## YTeF [P6₃/mmc, no. 194], uniaxially strained by +3.6% along [11-20], zero transverse strain
DFT-PBEsol results
energy difference ΔE with respect to the unstrained lattice: 9.162 meV atom⁻¹
uniaxial stress σ (positive in tension): 3.416 GPa

## ordered Mg₀.₂₅Cd₀.₂₅Hg₀.₅Se [I-42m, no. 121], (110)-plane biaxial strain: +1%
hybrid DFT (HSE06) results
strain along the (110) plane normal: -0.916 %

## Pb3GeO5 [P-43m]
AM05 results
remark: without LO-TO splitting
ω_max(Γ): 697 cm^-1

## scheelite ZrGeO₄, (001)-plane biaxial strain: -0.5%
rigid-ion Morse (force field) results
volume per atom: 10.5 Å³/atom
experimental value: unstrained ZrGeO4 (I41/a): volume = 10.41 Å³/atom (diffraction)